DFT results

[B3LYP] In2BaO4 in P2_1/c: calculated band gap = 2.95 eV; vs lab value: band gap = 2.8 eV (monoclinic, powder, diffuse reflectance)
[HSE06+D3] NaCl-type ytterbium monoselenide: calculated least direct gap = 1.21 eV